r2SCAN+U run on orthorhombic perovskite yttrium orthocobaltite finished: density = 6.35 g/cm³
r2SCAN run on orthorhombic TcAl2 (space group Cmcm, orthorhombic) finished: largest atomic moment = 0.42 μB, magnetisation = 0.00 T, size of the spin polarisation at Fermi level = 0.0 %, lead of parallel spins over the best other order = -16 meV per magnetic atom
PBE run on TlAgI4 (space group C2) finished: formation energy = -0.28 eV per atom
r2SCAN+rVV10 run on BiVI5Br (space group P1) finished: formation energy = -0.65 eV per atom
r2SCAN run on monoclinic Cs4P2O7 (space group Cm, monoclinic) finished: formation energy = -2.38 eV per atom
r2SCAN run on cubic GaAsH2 (space group P2_13, cubic) finished: volume = 16.5 Å³ per atom
r2SCAN run on trigonal CuScTe2 (space group P3m1, trigonal) finished: density = 5.82 g/cm³, energy above competing phases = 32 meV/atom, cohesive energy = 4.01 eV/atom
r2SCAN run on tetragonal lithium ytterbium oxide (space group I4_1/amd, tetragonal) finished: largest atomic moment = 0.93 μB [lab value: ordered moment 1.26 μB (tetragonal, stretched diamond Yb lattice, for Yb, 0.27 K, neutron powder diffraction)]